Calculated properties

We ran GGA-PBE on Al₂AsGaN₂ (No. 156) (remark: doubtful) and found that its density of states N(E) averaged over approximately E_F ± 0.2 eV is 0.175 states/eV per atom.
When Ga4TeSe2S (P3m1) is calculated with LDA, the formation energy per atom is -0.5 eV/atom.
We ran MACE-MPA-0 (machine-learned potential) on ordered Sc₀.₅In₀.₅N (No. 123) and found that its elastic stiffness coefficient c44 is 119.7 GPa, its ν_VRH is 0.237, its longitudinal acoustic velocity (polycrystalline average) is 7.252 km/s, its transverse acoustic velocity v_T in polycrystalline form is 4.258 km/s and its Θ_D (elastic) is 609.6 K.
We ran GGA-PBEsol on ordered Cd₀.₅Hg₀.₅Te (No. 156) and found that its wavenumber of the lowest-lying optical phonon at the Brillouin zone centre (negative if imaginary) is 21.23 cm^-1.
When AgTaO3 (Pm-3m) (+4.5% biaxial strain in the (001) plane) is calculated with LDA, the hole eff. mass (directional harmonic avg.) is 1.528 m0.
We ran r²SCAN on HfO₆Pb₂Ti (No. 25) (remark: doubtful) and found that its hole eff. mass (directional harmonic avg.) is 0.552 m0.
When potassium telluride (No. 225) (at 3 GPa) is calculated with r²SCAN, the V/N is 39 A^3/atom. In the lab, K2Te (Fm-3m) at ambient pressure shows a volume of 45.15 Å³/atom (diffraction).
We ran GW (G₀W₀@PBE) on half-Heusler TiCoSb (F-43m) (at 6 GPa) and found that its computed electronic band gap is 1.5 eV.
When 3C-silicon carbide (No. 216) is calculated with RPBE, the V/N is 11 A^3/atom. In the lab, it shows a volume of 10.35 Å³/atom (diffraction).
When Al₂BiLaO₆ (No. 155) is calculated with GGA-PBEsol, the hole eff. mass (directional harmonic avg.) is 1.748 m0.
When NiSiV (No. 216) is calculated with PET-OMat-S (machine-learned potential), the formation energy per atom is -0.4 eV/atom.
When ordered InAs₀.₆Sb₀.₄ (No. 44) is calculated with GGA-PBE, the V/N is 32 A^3/atom.
When Ge5Si2C (P3m1) (-3% uniaxial strain along [11-20]) is calculated with GGA-PBEsol, the mean transverse strain ε_trans is 0.696 %.
When rutile stannic oxide is calculated with HSE06, the computed electronic band gap is 2.8 eV. Measurements on SnO2 (P42/mnm) find a band gap of 3.7 eV (rutile, 0 K).
We ran GGA-PBEsol on SrCaRh3O8 (R3m) and found that its density of states N(E) averaged over approximately E_F ± 0.4 eV is 0.557 states/eV per atom, its near-E_F spin polarization is -7.53 % and its largest local magnetic moment (spin contribution) is 0.095 μ_B.
We ran r²SCAN on 3C-elemental silver and found that its density of states N(E) averaged over approximately E_F ± 0.2 eV is 0.264 states/eV per atom and its average Fermi velocity is 14.54 10⁵ m/s.